Calculations on tetragonal CoIrNi4Cu2 in I4/mmm, #139 with HISS (remark: doubtful: it relaxed to a cell whose proportions differ from the given one's by over 8%) yield a mean atomic volume of 12 Å³ per atom.

In the lab, ScS (Fm-3m) shows a band gap of 0 eV (a metal, no gap). Calculations on ScS in P63/mmc with HSE06 yield a computed energy gap of 0.0 eV.

Calculations on Ga2NP in Cm with optB86b-vdW yield a DOS near E_F (about ±0.4 eV) of 0.075 states/eV per atom.

With PBEsol, we obtain for tetragonal SrHfIr2Al in I-4m2, #119 a compression modulus of 125 GPa.

When unstrained CuAlO2 (R-3m) is measured, the volume is 10.04 Å³/atom (diffraction). With PET-OMat-S (machine-learned potential), we obtain for 3R-copper aluminum oxide (uniaxial strain ε = +1% along [0001]) a mean atomic volume of 10 Å³ per atom.

Calculations on triclinic NbS2F2 in P-1, #2 with r²SCAN+D3(BJ) yield a distance from Nb to its farthest first-shell neighbor of 2.145 Å.

With HSE06+D3(BJ), we obtain for orthorhombic phosphorus trifluoride in Ama2, #40 (P = 1 GPa) (remark: without LO-TO splitting) a highest optical phonon frequency at Γ of 868 1/cm.

Calculations on VAu in Pmma with HSE06 yield an enthalpy of formation of 0.1 eV per atom.